Compound, Symmetry, Case, observed, Method, Remark, Result
NbIrSi, No. 216, -, NbIrSi (Pnma): volume = 14.76 Å³/atom (diffraction), r2SCAN+SOC, -, cell volume per atom 17 A^3/atom
In2GeS, No. 166, cell parameters taken from In2SiS, -, HSE03, without LO-TO splitting, highest-frequency Γ mode without LO–TO splitting 180 cm⁻¹
Cu3VSSe3, No. 160, -, -, PBEsol, without LO-TO splitting, highest-frequency Γ mode without LO–TO splitting 427 cm⁻¹
Ir2PtNi, No. 47, -, -, SG4, -, lowest zone-center optical phonon frequency (negative if imaginary) 104.5 cm⁻¹
orthorhombic CsPbBr3, Pnma, +0.8% uniaxial strain along [001], -, HISS, -, calculated VBM–CBM gap 4.0 eV
Ag5BrI4, No. 139, -, -, r2SCAN+D4, -, cell volume per atom 27 A^3/atom
Zr2Ru, P-3m1, -, -, PBEsol+DMFT, -, largest screened d-shell local moment in the paramagnetic phase 0.059 Bohr magnetons; largest instantaneous d-shell magnetic moment 1.509 Bohr magnetons; mass enhancement m*/m 1.025
Sn2Mg2S3Se, No. 25, -, -, PBEsol, -, heat of formation -0.7 eV atom⁻¹
Cu2AlBSe4, No. 82, -, -, r2SCAN, -, lowest zone-center optical phonon frequency (negative if imaginary) 69.24 cm⁻¹
Sc2TiZn3, No. 65, -, -, PBEsol, -, heat of formation -0.3 eV atom⁻¹
Ir4P4TeSe3, R3, -, -, PBEsol, -, static dielectric constant 21
TaAgAl, No. 107, -, -, PET-OMat-S (machine-learned potential), without LO-TO splitting, highest-frequency Γ mode without LO–TO splitting 300 cm⁻¹
LuInSe2, No. 160, -, -, HSE06, -, cell volume per atom 28 A^3/atom
YZrIn, No. 107, -, -, PBEsol, -, Debye temperature derived from elastic moduli 264.2 K
Sr2Fe2OSe2F2, No. 139, pressurized to 8 GPa, -, PBEsol, -, largest atomic spin magnetic moment 2.319 Bohr magnetons
HfZrTi2N4, No. 47, -, -, PET-MAD-S 1.6 (machine-learned potential), -, heat of formation -1.9 eV atom⁻¹
MoPt2, No. 227, -, -, r2SCAN, -, mass per unit volume 16.86 g cm⁻³; mean nearest-neighbour (NN) spacing 2.716 Å; lattice parameter along the a axis 7.263 Å; Pt-site bond length averaged over the 6 nearest neighbours 2.568 Å
CuAl4GaO8, R3m, -, -, LDA, -, heat of formation -2.8 eV atom⁻¹
HfZr3C, No. 221, -, -, LDA, without LO-TO splitting, highest-frequency Γ mode without LO–TO splitting 520 cm⁻¹
TiCoGe, P-62m, +1.2% biaxial strain in the (0001) plane, -, BEEF-vdW, "doubtful: the average over energy may be far from the value at the Fermi level itself, and can even change the other way", density of electronic states g(E) within roughly 0.2 eV on either side of the Fermi level 0.808 states/eV per atom
MoSSe, No. 8, biaxially strained by +2.25% in the (100) plane, -, rVV10, -, strain-induced change in total energy 13.21 meV/atom; mean in-plane stress (negative in compression) 4.586 GPa
Fe2SnSi3, No. 107, -, -, PBEsol, -, FeSi2–FeSn2 mixing energy (P4/mmm endmembers as reference) 98.68 meV/atom; Poisson's ratio (Voigt–Reuss–Hill average) 0.256; longitudinal wave speed c_L in a polycrystal 6.704 km s⁻¹; polycrystalline shear wave velocity 3.842 km s⁻¹; Debye temperature derived from elastic moduli 530.5 K
TaNbMn2, No. 123, cell parameters taken from HfNbMn2, -, LDA, doubtful, average Fermi velocity 4.153 10⁵ m/s
GeSi4C4Sn, No. 82, -, -, r2SCAN, -, lattice parameter along the a axis 7.429 Å; unit-cell parameter c 4.756 Å; mass per unit volume 4.450 g cm⁻³; mean nearest-neighbour (NN) spacing 1.982 Å; Si–neighbour distance averaged over the 3 closest atoms 1.926 Å
InAl3Ga3P4Sb3, No. 8, biaxially strained by -1.5% in the (001) plane, -, HSE06, -, cell volume per atom 24 A^3/atom
Sn2BO3Br, No. 150, -, -, r2SCAN, -, mass per unit volume 4.576 g cm⁻³; mean nearest-neighbour (NN) spacing 1.902 Å; lattice parameter along the a axis 4.876 Å; unit-cell parameter c 6.628 Å; Sn-site bond length averaged over the 3 nearest neighbours 2.233 Å
HP-Bi2O3, P31c, -1.6% biaxial strain in the (0001) plane, "unstrained Bi2O3 (α, monoclinic, P21/c): band gap = 2.85 eV", GW (G0W0 from r2SCAN), -, calculated VBM–CBM gap 2.4 eV
Pt3Cd, Cmmm, -, -, r2SCAN, -, mass per unit volume 18.10 g cm⁻³; mean nearest-neighbour (NN) spacing 2.812 Å; lattice parameter along the a axis 5.776 Å; lattice parameter b 7.798 Å; unit-cell parameter c 2.842 Å; Cd-site bond length averaged over the 12 nearest neighbours 2.829 Å
YTiZr, No. 156, -, -, rev-vdW-DF2, -, heat of formation 0.2 eV atom⁻¹
boron monoselenide, No. 166, biaxially strained by +1.6% in the (0001) plane, -, rev-vdW-DF2, -, cell volume per atom 17 A^3/atom
GaAl4AsSb4, No. 160, biaxially strained by -1.5% in the (0001) plane, -, r2SCAN, -, strain-induced change in total energy 5.061 meV/atom; mean in-plane stress (negative in compression) -1.966 GPa
corundum vanadium sesquioxide, -, biaxially strained by +1% in the (11-20) plane, unstrained V2O3 (R-3c): ordered moment = 1.2 μB (for V), HSE06, doubtful: it relaxed to a cell whose proportions differ from the given one's by over 8%, largest atomic spin magnetic moment 1.671 Bohr magnetons; strain-induced change in total energy 2.196 meV/atom; mean in-plane stress (negative in compression) 3.469 GPa